DFT results

DFT-PBE predicts that SnSe2 in P6222 has a volume of 43.0 Å³ per atom. As measured, SnSe2 (P-3m1) has a volume of 25.73 Å³/atom (diffraction).
PBE+D3 predicts that Bi<sub>4</sub>Sb<sub>4</sub>Se<sub>6</sub>TeS<sub>5</sub> in Pm (remark: doubtful) has a hole mass (harmonic mean over directions) of 0.346 m_e.
DFT-PBE gives a Hg<sub>K</sub> center in K<sub>2</sub>TaNbO<sub>6</sub> in Fm-3m (1 in 6) (remark: doubtful) a net spin moment of the cell of 0.379 μB and a largest spin moment on one atom of 0.175 μB.
DFT-r2SCAN predicts that a (11-20)-oriented CdHgTe<sub>2</sub> surface in P3m1 (6.9 Å film) has a theoretical smallest direct gap of 1.721 eV.
DFT (LDA) gives Si<sub>9</sub>Ge<sub>3</sub>N<sub>16</sub> in P1 a mean electron mass of 0.57 electron masses.
DFT-PBE gives a Bi<sub>Cd</sub> center in CdZnNbVO<sub>7</sub> in P1 (1 in 4) a lattice constant a of 5.408 Å, a lattice constant b of 5.414 Å, a lattice constant c of 5.934 Å, a mean distance from the doped site to its 6 nearest neighbours of 2.365 Å and a change in volume per atom of 1.174 %.
EAM (force field) predicts that L12 Au<sub>3</sub>Ni has a volume of 15.6 Å³ per atom.
AM05 predicts that a (110)-oriented β-Lu<sub>2</sub>Si<sub>2</sub>O<sub>7</sub> surface (5.3 Å film) has an ionization potential of 6.24 eV.
DFT-r2SCAN predicts that a neutral S<sub>i</sub> center in ZnS in Cm (30-atom cell) has a largest shift of a host atom of 1.218 Å.
DFT-PBEsol gives an atomically thin sheet of 2H-MoTe<sub>2</sub> in P6<sub>3</sub>/mmc (2 layers) a mean electron mass of 0.54 electron masses.
DFT-r2SCAN gives a Ga<sub>Sn</sub> center (site 1 of 2) in NaLiSn<sub>4</sub>As<sub>4</sub> in P-1 (1 in 12) a substitution energy of 0.05 eV.
PET-OMat-S (machine-learned potential) gives a neutral Si<sub>i</sub> center in ZrTiSi<sub>2</sub> in Pmn2<sub>1</sub> (32-atom cell, from the pure elements) a defect formation energy of 3.37 eV.
r2SCAN+D3(BJ) predicts that P-AuBr has a hole mass (harmonic mean over directions) of 0.696 m_e.
PET-MAD-S 1.6 (machine-learned potential) gives a (001)-oriented C54 TiSi<sub>2</sub> surface in Fddd (8.6 Å film) a surface energy of 1.96 J/m².
r2SCAN+D4 predicts that a (010)-oriented Sr<sub>2</sub>CN<sub>2</sub>Cl<sub>2</sub> surface in C2/m (6.3 Å film) (remark: doubtful: it includes the strain energy of another functional's geometry) has a surface energy of 0.56 J/m².
HSEsol predicts that PbHgSeTe in P6<sub>3</sub>mc has a theoretical band gap of 0.86 eV.
DFT (LDA) predicts that the (11-20) surface of Si3GeSn2 in P3m1 (4.2 Å film, hydrogen-capped) has an ionization potential of 5.02 eV.
SevenNet-l3i5 (machine-learned potential) predicts that the (010) surface of ZrTiN2 in C2/m (4.7 Å film) has a surface energy of 2.40 J/m².
DFT (LDA) gives an atomically thin sheet of SnSSe in P3m1 (2 layers) (remark: doubtful) an ionization potential of 6.48 eV.
DFT-PBEsol gives a (110)-oriented Heusler Co<sub>2</sub>MnGa surface in Fm-3m (8.0 Å film) a net moment of 1.08 μB per atom.
HSE06@PBE gives a (001)-oriented rock-salt SrS surface in Fm-3m (12.0 Å film) an electron affinity of 1.71 eV.
DFT-PBEsol predicts that a (001)-oriented MoSi2-type Au<sub>2</sub>Al surface (4.4 Å film) has a work function of 4.84 eV.
DFT-PBE predicts that a neutral In<sub>Ga</sub> center (site 3 of 5) in InGa<sub>5</sub>N<sub>6</sub> in Pm (24-atom cell) has a mean outward shift of the defect site's first shell of neighbours of 0.135 Å and a largest shift of a host atom of 0.164 Å.
DFT-r2SCAN predicts that In<sub>3</sub>P<sub>2</sub>As in P-3m1 has a density of states within about 0.4 eV of the Fermi level of 0.428 states/eV per atom.
AM05 predicts that a (001)-oriented MgAl<sub>4</sub> surface in C2/m (18.7 Å film) has a work function of 4.04 eV.
DFT-PBE gives an atomically thin sheet of Hf<sub>2</sub>Zr<sub>2</sub>S<sub>4</sub>TeSe<sub>3</sub> an electron affinity of 5.17 eV.
DFT-PBE gives a (101)-oriented L10 FePt surface in P4/mmm (6.5 Å film) a net moment of 1.68 μB per atom.
DFT-r2SCAN gives hexagonal Pt<sub>2</sub>Si a volume of 14.6 Å³ per atom. As measured, Pt2Si (I4/mmm) has a volume of 15.49 Å³/atom (diffraction).
DFT-PBEsol predicts that a (001)-oriented film of AuCu<sub>5</sub> (about 13 Å thick ({111} on the underlying cubic axes), with Zn for the outermost Cu) (remark: doubtful) has a density of states within about 0.2 eV of the Fermi level of 0.339 states/eV per atom.
GLLB-SC gives an atomically thin sheet of MoTeSe in C2/m (1 layer) a mean electron mass of 0.51 electron masses.
DFT-PBEsol predicts that InAlO3 in R3c has a static permittivity of 13.2.
DFT (LDA) gives the (001) surface of MnP-type PtGe in Pnma (9.1 Å film) a work function of 4.94 eV.